First-principles data

Ru (Fm-3m) / MS2 / calculated band gap 0.00 eV; vs observed: Ru (hexagonal, P63/mmc): band gap = 0 eV (a metal, no gap)
ordered InTe$_{0.5}$Se$_{0.5}$ (No. 8) / HSE06@PBE / calculated band gap 0.69 eV
IrPd (R-3m), (11-20) surface, 5.4 Å film / PBEsol / calculated band gap 0.00 eV
Sr, (10$\bar{1}$0) thin film, about 7 Å thick / HSE03 / calculated band gap 0.00 eV
InGa2P3 (P3m1) / HSE06@PBE / calculated band gap 1.82 eV
ordered NiGe$_{0.5}$Si$_{0.5}$(001) slab (No. 4), 9.2 Å film / LDA / calculated band gap 0.00 eV
AlSb (F-43m) / GW (G₀W₀@PBE) / calculated band gap 1.64 eV; vs observed: band gap = 1.65 eV (zincblende)
Al1 Lu1 O3 (No. 167) / PBE / calculated band gap 5.01 eV
Ag1 Co1 Cu1(110) slab (No. 107), 7.4 Å film / LDA / calculated band gap 0.00 eV
As1 P1 Ta1(110) slab (No. 12), 12.3 Å film / PBEsol / calculated band gap 0.00 eV
ordered Ga$_{0.2}$Al$_{0.8}$Sb(100) slab (No. 44), 8.7 Å film / SCAN / calculated band gap 0.91 eV; vs observed: Ga0.2Al0.8Sb (alloy, F-43m): band gap = 1.49 eV (300 K, cast ingot, p-type 8.6e17 to 2.8e18 cm-3, optical)
Na3Ag2Cl5 (R-3m), (11-20) surface, 8.1 Å film / PBE / calculated band gap 2.66 eV
4H-SiC(10$\bar{1}$0) slab (No. 186), 8.0 Å film, hydrogen-capped / HSE06@PBE / calculated band gap 3.77 eV; vs observed: bulk SiC (4H, P63mc): band gap = 3.3 eV (approximate)
Al1 Ga1 In2 O6 (No. 146) / HSE06@PBE / calculated band gap 3.76 eV
ordered Ti$_{0.6}$Zr$_{0.4}$N (No. 12) / optB86b-vdW / calculated band gap 0.00 eV
ferroelectric LiNbO3 (R3c) / LDA / calculated band gap 3.48 eV; vs observed: band gap = 3.97 eV (optical absorption edge)